compound, space group, case, functional, remark, result, experiment
TiSnSe4, -, sheet, DFT-PBEsol, -, unit cell dimension a 3.583 Å; b 6.513 Å; mean nearest-neighbor separation 2.583 Å; thickness t measured between outermost atomic centres 3.149 Å, -
PbIrPAs, No. 156, -, DFT-r2SCAN, -, DOS within ~0.2 eV of EF 0.385 states/eV per atom; mean carrier speed at the Fermi energy 6.910 10⁵ m/s, -
Sr2CaMoO6, No. 225, -, HSE06@PBE, -, calculated energy gap 3.93 eV, "Sr2CaMoO6 (P21/c): optical gap = 2.7 eV (at room temperature, from the onset of optical absorption)"
MnCoNi6, No. 166, at 16 GPa, DFT (LDA), -, DOS within ~0.2 eV of EF 1.452 states/eV per atom; spin polarization near EF -15.49 %; highest spin magnetic moment among all atomic sites 2.568 μ_B, -
Mg2ZrTiO6, Amm2, -, RPBE, -, calculated energy gap 3.19 eV, -
magnetite (Fe3O4), No. 227, uniaxial [111] strain of -1.2%, CHGNet 0.3.0 (machine-learned potential), not the ground state, volume 11.1 A^3/atom, "unstrained Fe3O4 (Fd-3m): volume = 10.54 Å³/atom (12 K, diffraction)"
ordered InSe0.5S0.5, No. 164, ε_biax = +0.5% in the (0001) plane, HSE06@PBE, -, calculated lowest direct band-gap energy E_dir 1.172 eV, -
ZnTeO4, F-43m, -, PET-OMAD-S (machine-learned potential), -, wavenumber of the lowest-lying optical phonon at the Brillouin zone centre (negative if imaginary) -126.5 cm^-1, -
MgCdZn2O4, No. 8, ε_biax = +2% in the (001) plane, DFT-PBE, -, first-shell Cd bond distance (max.) 2.216 Å; out-of-plane strain normal to (001) -2.276 %, -
ordered Cd0.25Hg0.75Te, No. 115, applied [100]–[001] shear of +4.5%, DFT-PBEsol, -, wavenumber of the lowest-lying optical phonon at the Brillouin zone centre (negative if imaginary) 18.77 cm^-1, -
ScInC3N6, R3c, -, DFT-r2SCAN, -, effective mass of electrons 1.06 m_e, -
rocksalt TiN, No. 225, -, DFT-r2SCAN, -, DOS within ~0.2 eV of EF 0.412 states/eV per atom; mean carrier speed at the Fermi energy 7.244 10⁵ m/s, -
Cr2Fe2C, No. 123, -, DFT (LDA), "doubtful: the average over energy may be far from the value at the Fermi level itself, and can even change the other way", DOS within ~0.2 eV of EF 0.898 states/eV per atom, -
RuCoSi4, No. 166, -, DFT-PBEsol, -, formation enthalpy -0.45 eV atom⁻¹, -
ordered GaP0.5As0.5, No. 31, -, GFN1-xTB (tight binding), -, volume 23.2 A^3/atom, -
HgCd3S4, P3m1, on the lattice of HgZn3S4, GLLB-SC, -, orientationally averaged effective hole mass (harmonic average) 0.380 m_e, -
Al2NP, No. 160, -, MACE-MPA-0 (machine-learned potential), -, volume 15.2 A^3/atom, -
Ag2ZnMnF7, No. 74, -, PBE+U, -, formation enthalpy -2.17 eV atom⁻¹, -
InGa3B2P6, No. 156, -, DFT-PBEsol, -, volume 17.9 A^3/atom, -
Sn2S3Se, Cm, -, DFT (LDA), doubtful: it includes the strain energy of another functional's geometry, energy per atom referenced to the Cm-ordered phase with 33% unlike pairs 4.890 meV/atom, -
ordered Ge0.25Sn0.75O, -, 2D sheet, HSE06@PBE, -, ionisation energy 5.88 eV, -
YZn3PAs2, No. 187, "biaxially strained by +2.25% in the (11-20) plane, cell otherwise fixed", DFT (LDA), doubtful, elastic strain energy 10.16 meV/atom, -
GeBi2Se2Te2, -, 2D sheet, HSEsol, doubtful, CBM depth below vacuum 5.69 eV, -
SrHfO3, No. 99, -, DFT-PBEsol, doubtful, wavenumber of the lowest-lying optical phonon at the Brillouin zone centre (negative if imaginary) 29.45 cm^-1, -